tetragonal hafnium aluminum silicide (HfAl2Si) (space group I4/mmm, No. 139), (101) face / DFT-r2SCAN / surface energy per unit area 1.47 J/m²
Li2BeSnTe4 (space group I-42m), (102) surface / r2SCAN+rVV10 / surface energy per unit area 0.48 J/m²
rhombohedral zinc tin telluride (ZnSn2Te) (space group R3m, No. 160) / DFT-HSE06 / computed direct band gap 0.62 eV / density ρ 5.48 g/cc / formation energy ΔEcp relative to the most competing phases 118 meV/atom
tetragonal copper mercury indium sulfide (CuHg2InS4) (space group I-42m, No. 121), temperature: 300 / DFT-r2SCAN / τ_4ph⁻¹/τ_tot⁻¹ for heat-carrying modes (r2SCAN-BTE, T = 300 K) 39.0 % / phonon MFP at 50% of cumulative κL at room temperature from the Boltzmann transport equation with r2SCAN 10.0 nm
RbB4N4 (space group P-6m2) / DFT-r2SCAN / volume per atom 19.9 Å^3/atom
tetragonal Cs2RbBaBi4O12 (space group P4/mmm, No. 123) / r2SCAN+rVV10 / degree of current spin polarization (negative when minority-spin dominated) 0.00 % / rms Fermi velocity 8.41 10⁵ m/s / lowest intraband plasma frequency over all polarization directions 2.04 eV / electron mean free path–resistivity product λρ_0 63.5 10⁻¹⁶ Ω m² / ρλ along the best axis 55.0 10⁻¹⁶ Ω m² / ρλ along the worst axis 91.9 10⁻¹⁶ Ω m²
AgAuAs2Te2 (space group C2) / strained cells' stresses (r2SCAN+rVV10) / longitudinal elastic constant supplied to AMSET 58 GPa
tetragonal CuGa3P2Se2 (space group P-4m2, No. 115) / perturbation theory (r2SCAN) / ε_inf specified in the AMSET settings 9.4
Al4O2(BO4)(BO3) (space group Cmc21) / DFT-HSE06 / volume per atom 9.9 Å^3/atom; vs experiment: Al4O2(BO4)(BO3) (C2/m): volume 10.30 Å³/atom (293 K, diffraction)
orthorhombic ordered Hg0.5Zn0.5Se (space group Pna21, No. 33) / Boltzmann equation in r2SCAN+rVV10 / off-diagonal share of the lattice thermal conductivity at room temperature from r2SCAN Boltzmann transport 15.61 % / ratio of κL in the most conductive direction to that in the least conductive at room temperature (Boltzmann transport, r²SCAN) 1.07 / minimum over directions of the lattice thermal conductivity κl at room temperature from r2SCAN Boltzmann transport 0.73 W/m·K / average phonon linewidth-to-frequency ratio at room temperature from the Boltzmann transport equation with r2SCAN 5.29 % / average lattice thermal conductivity at room temperature (r2SCAN+rVV10) 0.76 W/m·K
V2O (space group P42/mnm) / DFT-r2SCAN / shear elastic modulus 112 GPa / Young's modulus E 274 GPa
orthorhombic Pr-Cu-Sn compound Pr2CuSn4 (space group Pnma, No. 62) / DFT-r2SCAN / E_form -0.63 eV per atom